{"compound": "CuMoTi", "space_group": "P4/nmm, #129", "method": "EAM (force field)", "remark": "without LO-TO splitting", "highest optical phonon frequency at Γ [cm^-1]": 261}
{"compound": "Al3InPAs3", "space_group": "Pmm2, #25", "system": "-2% [010] uniaxial strain", "method": "r2SCAN+D3(BJ)-ATM", "low-frequency dielectric constant": 10.9}
{"compound": "Ta4ScHf", "space_group": "F-43m, #216", "method": "DFT-HSE06", "remark": "without LO-TO splitting", "highest optical phonon frequency at Γ [cm^-1]": 204}
{"compound": "PbPt2Zr2Si", "space_group": "R3m, #160", "method": "DFT-HSE06", "calculated direct gap E_g,dir [eV]": 1.669}
{"compound": "V2S5", "space_group": "C2/c, #15", "system": "using the Ta2S5 cell parameters", "method": "DFT-r2SCAN", "average distance from each atom to its closest neighbor [Å]": 2.180, "average distance from the V site to its 6 nearest neighbors [Å]": 2.438}
{"compound": "Hf2WSi6", "space_group": "C222", "method": "DFT-r2SCAN", "ΔE_f [eV/atom]": -0.40}
{"compound": "Zn4BeS4Te", "space_group": "R3m, #160", "method": "MACE-MPA-0 (machine-learned potential)", "lowest q = 0 optical phonon frequency ν_opt (minus sign if imaginary) [cm^-1]": 35.05}
{"compound": "CaBa2O3", "space_group": "Immm, #71", "method": "DFT-PBEsol", "remark": "without LO-TO splitting", "highest optical phonon frequency at Γ [cm^-1]": 354}
{"compound": "NaSbS3", "space_group": "Cmc2_1, #36", "method": "r2SCAN+D3(BJ)", "remark": "doubtful: it relaxed to a cell whose proportions differ from the given one's by over 8%", "average DOS within approximately ±0.2 eV of the Fermi level [states/eV per atom]": 0.258}
{"compound": "InKCl3", "space_group": "R3, #146", "system": "biaxially strained by +1% in the (0001) plane, cell otherwise fixed", "method": "GLLB-SC", "calculated direct gap E_g,dir [eV]": 3.901}
{"compound": "Na2Li2CaP2", "space_group": "R-3m", "system": "-1.6% uniaxial strain along [1-100]", "method": "DFT-PBEsol", "lowest q = 0 optical phonon frequency ν_opt (minus sign if imaginary) [cm^-1]": 133.0}
{"compound": "ZnPt2Y", "space_group": "I4/mmm, #139", "method": "r2SCAN+SOC", "average DOS within approximately ±0.2 eV of the Fermi level [states/eV per atom]": 0.339, "mean carrier speed at the Fermi energy [10⁵ m/s]": 6.652}
{"compound": "PbCdCu2STe3", "space_group": "Cm, #8", "method": "DFT-r2SCAN", "average DOS within approximately ±0.2 eV of the Fermi level [states/eV per atom]": 0.227}
{"compound": "Ag2CuGd3O6", "space_group": "C2/m, #12", "method": "DD-RSH-CAM", "net magnetization [μB/atom]": 1.75}
{"compound": "Al2AgAu2Sr", "space_group": "P-3m1, #164", "method": "DFT-PBEsol", "ΔE_f [eV/atom]": -0.54}
{"compound": "Al4P2AsSb", "space_group": "Pmm2, #25", "method": "DFT-PBEsol", "remark": "doubtful", "low-frequency dielectric constant": 11.8}
{"compound": "ZnCdK2F6", "space_group": "Fm-3m, #225", "method": "DFT-PBEsol", "K_0 [GPa]": 71}
{"compound": "PdRh2Si2", "space_group": "P4/mbm, #127", "method": "HISS", "average DOS within approximately ±0.2 eV of the Fermi level [states/eV per atom]": 0.271}
{"compound": "Ga2Ir2Gd", "space_group": "I4/mmm, #139", "method": "DFT-r2SCAN", "atomic volume [Å3/atom]": 17.9}
{"compound": "In5PAs4", "space_group": "R3m", "method": "PET-OMAD-S+D3(BJ) (machine-learned potential)", "lowest q = 0 optical phonon frequency ν_opt (minus sign if imaginary) [cm^-1]": 30.04, "isotropic average of the lattice thermal conductivity tensor at 300 K [W m-1 K-1]": 17.64, "lattice thermal conductivity perpendicular to the c axis at 300 K [W m-1 K-1]": 18.41, "average lattice thermal conductivity of the isotopically pure crystal at 300 K [W m-1 K-1]": 17.68, "experimental value": "InAs0.8P0.2 (alloy, F-43m): thermal conductivity 0.15 W/(cm K) (polycrystal, 300 K, melt-grown)"}
{"compound": "Ga2Mg3O6", "space_group": "R3m, #160", "method": "DSH", "calculated E_gap [eV]": 5.81}
{"compound": "B4 MgS", "method": "DFT-r2SCAN", "atomic volume [Å3/atom]": 22.7, "experimental value": "MgS (Fm-3m): volume 17.61 Å³/atom (diffraction)"}
{"compound": "NiTiGe", "space_group": "Pnma, #62", "system": "biaxial ε_∥ = +0.75%, (001) plane", "method": "AM05", "calculated E_gap [eV]": 0.00}
{"compound": "CdZn2Se2Te", "space_group": "P3m1", "method": "DFT-HSE06", "calculated E_gap [eV]": 0.74}
{"compound": "Al4GaN2P3", "space_group": "I-4m2, #119", "method": "LC-ωPBE", "atomic volume [Å3/atom]": 15.4}
{"compound": "AlInMn", "space_group": "P4_2/mmc, #131", "method": "SevenNet-l3i5 (machine-learned potential)", "remark": "not the ground state", "K_0 [GPa]": 83}
{"compound": "SiTeS", "space_group": "I212121", "method": "DFT-PBEsol", "K_0 [GPa]": 22}
{"compound": "NiPtLa2N", "space_group": "P4/mmm, #123", "method": "DFT-r2SCAN", "remark": "without LO-TO splitting", "highest optical phonon frequency at Γ [cm^-1]": 668}
{"compound": "SnSi3CGe3", "space_group": "P3m1, #156", "method": "SCAN", "average DOS within approximately ±0.2 eV of the Fermi level [states/eV per atom]": 0.037}
{"compound": "InPt2Zn", "space_group": "Pmm2, #25", "system": "biaxially strained by +1% in the (010) plane, cell otherwise fixed", "method": "DFT-r2SCAN", "average DOS within approximately ±0.2 eV of the Fermi level [states/eV per atom]": 0.259, "mean carrier speed at the Fermi energy [10⁵ m/s]": 10.99, "energy relative to the unstrained structure [meV/atom]": 3.630, "half-trace of the in-plane stress tensor (compression negative) [GPa]": 3.487}
{"compound": "ZnLiLa2Si2", "space_group": "P-6m2, #187", "method": "PET-OMAD-S (machine-learned potential)", "C44 [GPa]": 41.71, "polycrystalline Poisson's ratio ν (Hill average)": 0.260, "longitudinal acoustic velocity (polycrystalline average) [km/s]": 4.676, "speed of sound (shear waves, polycrystal) [km/s]": 2.664, "Θ_D (elastic) [K]": 317.1}
{"compound": "Co2TaB2", "space_group": "Fmmm, #69", "method": "DFT-PBEsol", "average DOS within approximately ±0.4 eV of the Fermi level [states/eV per atom]": 0.584, "frequency of the highest optical mode at Γ in the computed cell [cm^-1]": 676.8}